Calculations on double perovskite Sr2MgWO6 in I4/m (ε_[001] = +1.6%, uniaxial) with HSE06@PBE yield a calculated minimum vertical band gap of 4.895 eV. When unstrained Sr2MgWO6 (I4/m) is measured, the optical gap is 3.6 eV (at room temperature, from the onset of optical absorption).
Calculations on PbCdSSe in R3m with LAK (remark: doubtful) yield an effective mass of electrons of 0.27 m_e.
With SevenNet-l3i5 (machine-learned potential), we obtain for LaInGa2S6 in P4/mmm (remark: doubtful: it relaxed to a cell whose proportions differ from the given one's by over 8%) a volume per atom of 21.6 A^3/atom.
Calculations on NaCoCl3 in Cmcm (+0.8% biaxial strain in the (001) plane) with DFT (PBEsol) yield a magnetization M of 0.60 μB per atom.
Calculations on Na3Cr3GeO8 in P2/m (ε_[010] = -1%, uniaxial) with DFT (PBEsol) (remark: doubtful) yield an effective mass of electrons of 2.09 m_e.
With DFT (PBE), we obtain for a sheet of SnSiS2Se2 (on the lattice of SnGeS2Se2) (remark: doubtful) an ionization potential of 6.23 eV.
Calculations on CdSnO2 in P4mm (on the lattice of MgSnO2) with r2SCAN+rVV10 yield an effective mass of electrons of 0.33 m_e.
With rigid-ion Morse (force field), we obtain for NiZn2O3 in Cm (remark: not the ground state) an elastic-constant Debye temperature T_D of 378.6 K.